First-principles data

Within LDA, 24R-CSi (at 1.5 GPa) is found to have a lattice parameter a of 3.061 Å, a lattice parameter c of 60.05 Å, a calculated density of 3.280 g/cm³, an average nearest-neighbor distance of 1.874 Å, a smallest first-neighbour distance of carbon of 1.873 Å and a distance from C to its farthest first-shell neighbor of 1.882 Å. When CSi (21R, R3m) at ambient pressure is measured, a = 3.073, c = 52.78 Å (300 K). When CSi (6H, P63mc) at ambient pressure is measured, the density is 3.211 g/cm³ (300 K).
Within PBE, ordered Mg0.5Zn0.5O (P3m1) is found to have a formation energy per atom of -2.03 eV per atom.
Within r2SCAN, rock-salt CsF is found to have a polycrystalline shear modulus in the Voigt-Reuss-Hill approximation of 10.66 GPa, a polycrystalline Young's modulus (Hill) of 28.13 GPa, an elastic stiffness constant C11 of 50.92 GPa, an elastic stiffness constant C12 of 13.35 GPa and an elastic stiffness constant C44 of 7.16 GPa. Experimentally, it has a shear modulus of 9.61 GPa (NaCl structure, polycrystal, 298 K, Voigt-Reuss-Hill average of single-crystal constants, from single-crystal elastic constants), a Young's modulus of 25.41 GPa (NaCl structure, polycrystal, 298 K, Voigt-Reuss-Hill average of single-crystal constants, from single-crystal elastic constants), a C11 of 50.8 GPa (300 K), a C12 of 13.8 GPa (NaCl structure) and a C44 of 7.03 GPa (NaCl structure, single crystal, 298 K, adiabatic, ultrasonic).
Within r2SCAN+D3(BJ), NbReS2Se2 (P-6m2) (+1% uniaxial strain along [1-100]) is found to have a strain averaged over the two transverse directions of -0.308 %.
HfPtSe6Ti (P3m1) (+4.5% biaxial strain in the (0001) plane) was studied in PBE+D3(BJ), where its lattice parameter a equals 3.825 Å, its lattice parameter c equals 16.39 Å, its calculated density equals 7.159 g/cm³, its average nearest-neighbor distance equals 2.614 Å, its smallest first-neighbour distance of platinum equals 2.536 Å and its distance from Pt to its farthest first-shell neighbor equals 2.537 Å.
Within r2SCAN+D3(BJ), CLi (Immm) is found to have an atomic volume of 11.4 Å^3/atom. Experiment gives it a volume of 11.99 Å³/atom (diffraction).
Within LDA, Janus SSeSn (P3m1) is found to have an elastic stiffness constant C33 of 38.23 GPa and an elastic stiffness constant C44 of 13.49 GPa.
Within PBE, AlInO3 (Cm) (remark: doubtful) is found to have a mh* (harmonic average over directions) of 2.995 m₀.
GeN4SiSn (Cm) (-1% biaxial strain in the (001) plane) was studied in PBEsol, where its distance from N to its farthest first-shell neighbor equals 2.130 Å and its strain perpendicular to the (001) plane equals 0.390 %.
C2SiW (P3m1) (+2.25% biaxial strain in the (0001) plane, other dimensions held) was studied in PBE, where its near-Fermi-level density of states (DOS, window half-width ≈ 0.2 eV) equals 0.256 states/eV per atom, its mean Fermi speed equals 4.660 10⁵ m/s, its strain energy Es equals 18.57 meV/atom and its half-trace of the in-plane stress tensor (compression negative) equals 10.80 GPa.
Within PBEsol, Fe2OS (C2/m) is found to have a near-Fermi-level density of states (DOS, window half-width ≈ 0.4 eV) of 0.506 states/eV per atom and a largest local spin magnetic moment μ_spin of 3.029 μB.
diamond (C) was studied in r2SCAN, where its B0 equals 456 GPa. In the lab, C (Fd-3m) shows a bulk modulus of 442 GPa (cubic, 298 K).